Computed values

PBEsol predicts that Al12Ni3CuNb8 (R-3m) has an electronic density of states near the Fermi level (within about 0.4 eV) of 0.572 states/eV per atom.
MACE-MPA-0 (machine-learned potential) predicts that PdSiS (Pca21) has a mean atomic volume of 17 Å3/atom.
LDA predicts that In2Ni3Se2 (R-3m) (+1% uniaxial strain along [1-100], other dimensions held) has a calculated band-gap energy of 0.0 eV.
PBEsol predicts that Zn6NiMn (I4/mmm) (at 3 GPa) has a mean atomic volume of 12 Å3/atom.
MACE-MPA-0 (machine-learned potential) gives InRh2Ti2 (P4/mbm) a ΔEf of -0.7 eV/atom.
HSE06 predicts that RuTi3 (Fm-3m) (at 10 GPa) has a calculated band-gap energy of 0.0 eV.
Experiment gives CoSi2 (Fm-3m) a volume of 12.87 Å³/atom (diffraction). GFN1-xTB (tight binding) predicts that fluorite-type CoSi2 has a mean atomic volume of 14 Å3/atom.
HSE06 gives TaLi3O4 (Pmn21) (at 5 GPa) a distance from Ta to its farthest first-shell neighbor of 2.014 Å and a relative change in volume ΔV/V0 of -11.38 %.
HSE06+BSE gives PbScIO6 (P312) a reflectivity at 589 nm of 14.51 % and a refractive index at a wavelength of 589 nm of 2.231.
r²SCAN predicts that Zn2Pb3S5 (I-4m2) has a hole effective mass mh* harmonically averaged over directions of 0.699 m0 and a median photon energy of the optical transitions of 4.593 eV.
Experiment gives CBr4 (C2/c) a density of 3.42 g/cm³. r²SCAN+D3(BJ) gives CBr4 (Fdd2) a ρ of 3.515 g/cm³, a mean nearest-neighbour distance of 1.944 Å, a lattice constant a of 11.22 Å, a lattice constant b of 19.75 Å, a c of 5.656 Å and an average distance from the Br site to its first coordination shell of 1.945 Å.
WC gives Al5NiFe4 (P4/mmm) an electronic density of states near the Fermi level (within about 0.2 eV) of 0.897 states/eV per atom, an electron spin polarization in an energy window around EF of -60.44 % and a largest atomic spin magnetic moment of 0.724 μB.
LDA predicts that In8Co (P-62m) (remark: doubtful: it includes the strain energy of another functional's geometry) has a ΔEf of 0.0 eV/atom.
GFN1-xTB (tight binding) predicts that Ga4InPAs4 (R3m) (at 4 GPa) has a mean atomic volume of 23 Å3/atom.
HSE06 predicts that La4Y3AlO12 (P-1) has a calculated band-gap energy of 5.9 eV.
rev-vdW-DF2 gives TiSn2S6 (P-31m) (on the lattice of HfSn2S6) a calculated band-gap energy of 0.0 eV.
LDA (VWN) gives Al5PtNi4 (P4/mmm) a calculated band-gap energy of 0.0 eV.
MS-PBEl predicts that TaHfSe4 (P-3m1) (+0.5% biaxial strain in the (0001) plane) has an electronic density of states near the Fermi level (within about 0.2 eV) of 0.397 states/eV per atom.
HISS predicts that Mn2LaSiGeC (P4mm) has a mean atomic volume of 17 Å3/atom.
PBEsol gives NbWMo (P3m1) (at 16 GPa) an electronic density of states near the Fermi level (within about 0.2 eV) of 0.461 states/eV per atom, a mean Fermi speed of 8.619 10⁵ m/s and an enthalpy difference with respect to the C2/m structure of -6.70 meV atom⁻¹.
LDA gives C24H15BiF6O8S8 (P-1) an average electron effective mass of 2.40 m0.
rev-vdW-DF2 predicts that HgCN2 (P21/c) (at 2 GPa) has a hole effective mass mh* harmonically averaged over directions of 0.996 m0.
r²SCAN predicts that Al2CuCoAg2Ti2 (P-4m2) (remark: doubtful) has a polycrystalline shear modulus in the Voigt-Reuss-Hill approximation of 40.34 GPa, a Young's modulus E in the Hill approximation of 110.2 GPa, a second-order elastic constant C11 of 236.4 GPa, a second-order elastic constant C12 of 53.82 GPa, a second-order elastic constant C13 of 123.2 GPa and a second-order elastic constant C33 of 161.5 GPa.
LDA predicts that C3Si (Pmma) (+4.5% biaxial strain in the (001) plane, other dimensions held) has an E_strain of 64.24 meV atom⁻¹ and a direction-averaged in-plane stress σip (positive for tension) of 26.27 GPa.
LDA gives Ni2Li7 (P-31m) a lowest zone-centre optic mode frequency (negative when imaginary) of 65.27 cm-1.
PBEsol predicts that ZnMn5 (Cmmm) (on the lattice of Mn5Al) has an electronic density of states near the Fermi level (within about 0.2 eV) of 0.972 states/eV per atom, an electron spin polarization in an energy window around EF of 53.44 %, a polycrystalline shear modulus in the Voigt-Reuss-Hill approximation of 76.07 GPa, a Young's modulus E in the Hill approximation of 203.5 GPa, a largest atomic spin magnetic moment of 2.533 μB and a Poisson's ratio (Hill) of 0.337.
LDA+SOC gives Si2S3 (P-31m) a calculated band-gap energy of 0.0 eV.
vdW-DF2 gives PdAg3 (P63/mmc) an electronic density of states near the Fermi level (within about 0.2 eV) of 0.300 states/eV per atom.
r²SCAN+rVV10 gives tetragonal CHN (I4mm) (at 2 GPa) (remark: doubtful) a hole effective mass mh* harmonically averaged over directions of 2.071 m0.
MACE-MPA-0 (machine-learned potential) predicts that potarite (HgPd) (+1.5% shear strain between [100] and [001]) has a lowest zone-centre optic mode frequency (negative when imaginary) of 109.6 cm-1.
BLYP predicts that TiZr3Sb2As2 (P-3m1) (P3m1 order with 5% unlike pairs) (remark: doubtful: it includes the strain energy of another functional's geometry) has an E_rel (reference: P3m1 ordering, 20% unlike pairs) of 2.225 meV atom⁻¹.
PBEsol gives SnRhTe (P21/c) (at 0.5 GPa) a mean atomic volume of 22 Å3/atom.